crystal & symmetry & functional & remark & result & experimental value \\
\hline
trigonal Ba$_{5}$Cr$_{5}$O$_{14}$ & P$\bar{3}$m1, trigonal & WC & not the ground state; doubtful: it includes the strain energy of another functional's geometry & ΔH$_{f}$ -2.44 eV atom⁻¹ & - \\
trigonal ordered HfS$_{0.5}$Se$_{1.5}$ & P3m1, trigonal & B3LYP & - & calculated largest eigenvalue gap in the neighborhood of the Fermi level 1.621 eV; calculated gap between the highest occupied and lowest unoccupied levels 1.621 eV & HfS0.5Se1.5 (alloy, P-3m1): band gap = 1.35 eV (300 K, optical absorption edge) \\